Computed values

PET-OMAD-S (machine-learned potential) run on tetragonal zircon BiO₄V [I4₁/amd], at 6 GPa finished: average volume per atom = 13.6 Å³/atom [lab value: BiO4V (I41/amd) at ambient pressure: volume 14.63 Å³/atom (diffraction)]
GGA-PBEsol run on AsCaFe₂P [P3m1], at 4 GPa finished: net spin moment = 0.02 Bohr magnetons per atom
GGA-PBEsol run on LaCu [Pm-3m], on the lattice of LaAg finished: K0 = 35 GPa
GGA-PBE run on BiLi₂NbO₆ [R3] finished: density = 5.557 g/cm^3, average nearest-neighbour interatomic distance = 2.031 Å, unit-cell parameter a = 5.404 Å, cell length c = 14.60 Å, average distance from the Bi site to its 6 nearest neighbors = 2.155 Å
GGA-PBEsol run on AlB2-type HfB2 [P6/mmm], -0.8% uniaxial strain along [0001] finished: average volume per atom = 9.7 Å³/atom [lab value: unstrained HfB2 (P6/mmm): volume 9.90 Å³/atom (diffraction)]
MACE-MPA-0 (machine-learned potential) run on Ge₂SSe [R3̄m] finished: lowest q = 0 optical phonon frequency ν_opt (minus sign if imaginary) = -58.82 cm^-1
GGA-PBEsol run on AlCoRu [F4̄3m] finished: near-Fermi-level density of states (DOS, window half-width ≈ 0.2 eV) = 0.680 states/eV per atom, spin polarisation near the Fermi level = -1.40 %, largest on-site spin moment = 1.530 Bohr magnetons
PBE+D3(BJ) run on SeTeZr [P6̄m2], on the lattice of WSeTe finished: average nearest-neighbour interatomic distance = 2.758 Å, average distance from the Zr site to its 6 nearest neighbors = 2.758 Å
GGA-PBE run on AlGa₂Sb₃ [Imm2] finished: calculated min. direct gap = 0.195 eV
GGA-PBEsol run on AlHfLuO₅ [Amm2], at 6 GPa finished: average volume per atom = 12.5 Å³/atom
PET-OMat-S (machine-learned potential) run on Au₂TlY [Fm3̄m], at 1 GPa finished: lowest q = 0 optical phonon frequency ν_opt (minus sign if imaginary) = 59.75 cm^-1
GGA-PBE run on NaO₄VY [I4mm] finished: density = 4.566 g/cm^3, average nearest-neighbour interatomic distance = 1.994 Å, unit-cell parameter a = 3.746 Å, cell length c = 11.76 Å, d_avg (Y site to first-shell neighbours) = 2.195 Å
PET-OMat-S (machine-learned potential) run on HgMoTa₂ [Fm3̄m], at 4 GPa (remark: without LO-TO splitting) finished: top zone-centre optical mode = 185 cm^-1
GGA-PBEsol run on GeSi₇ [R3m], +1.6% biaxial strain in the (0001) plane, other dimensions held finished: me* = 0.27 m0
GGA-PBEsol run on HfS₄Zr, freestanding sheet finished: unit-cell parameter a = 3.623 Å, cell length b = 6.270 Å, average nearest-neighbour interatomic distance = 2.537 Å, thickness between the outermost atoms = 2.893 Å, shortest Zr–X distance (X in the first shell) = 2.548 Å, longest Zr–X distance (X = first-shell neighbor) = 2.551 Å
GGA-PBE run on CoCu₃ [Cmmm], +3% biaxial strain in the (001) plane, other dimensions held finished: net spin moment = 0.36 Bohr magnetons per atom
PET-OMat-S (machine-learned potential) run on B2 CoFe [Pm3̄m], -3.6% biaxial strain in the (001) plane finished: E_strain = 16.70 meV per atom, average in-plane stress (σxx + σyy)/2 (tensile > 0) = -6.255 GPa
GGA-PBEsol run on F₄In₂Ni [I4/mmm] (remark: not the ground state) finished: average volume per atom = 15.9 Å³/atom
GGA-PBE run on AsGaInSb [P3m1] (remark: doubtful) finished: shear modulus (VRH average) = 23.84 GPa, aggregate Young's modulus Y (VRH) = 61.07 GPa, elastic constant C11 = 78.85 GPa, elastic constant C12 = 37.99 GPa, elastic constant C13 = 21.10 GPa, elastic constant C33 = 99.90 GPa
PBE+D3 run on CaF₆InLi [P3̄1c] finished: me* = 0.68 m0
GGA-PBE run on CoNiPdSi₈W [R3m] finished: average volume per atom = 14.6 Å³/atom
GGA-PBEsol run on NW₂ [I4₁/amd] finished: near-Fermi-level density of states (DOS, window half-width ≈ 0.2 eV) = 0.593 states/eV per atom
r²SCAN+rVV10 run on Ni3In2Bi2 [C2/m], +4.5% biaxial strain in the (100) plane finished: near-Fermi-level density of states (DOS, window half-width ≈ 0.2 eV) = 0.569 states/eV per atom
EAM (force field) run on AuPd [R3̄m], +3.6% biaxial strain in the (10-10) plane finished: average volume per atom = 16.3 Å³/atom
GGA-PBEsol run on SnSi4C5 [P3m1], +4.5% uniaxial strain along [11-20], other dimensions held finished: ε(0) = 11.6
GGA-PBEsol run on AgLuS₂ [R3̄m] (remark: without LO-TO splitting) finished: top zone-centre optical mode = 281 cm^-1
PET-OMat-S (machine-learned potential) run on AsB₃PSb [Cm] finished: shear modulus (VRH average) = 106.8 GPa, aggregate Young's modulus Y (VRH) = 248.4 GPa, νH = 0.162, empirical Vickers hardness estimate = 16.13 GPa, longitudinal acoustic velocity (polycrystalline average) = 7.303 km/s, S-wave velocity of the polycrystalline material = 4.636 km/s
DFT-LDA run on SnGeSi4 [C222] finished: me* = 0.27 m0
revPBE run on Cd₂SeTe [R3m] finished: calculated min. direct gap = 0.261 eV
PBE+U run on F₆LiNiSr [P3̄1c] finished: unit-cell parameter a = 5.225 Å, cell length c = 10.44 Å [lab value: a = 5.124, c = 10.341 Å (LiCaAlF6 type)]
GGA-PBE run on Zn3Au3GaSb [R3m] finished: formation enthalpy = -0.05 eV per atom
GGA-PBE run on AlN₅Sc₄ [I4/mmm] (remark: doubtful: the gap is so narrow that the bands may be crossed or inverted) finished: calculated band-gap energy = 0.10 eV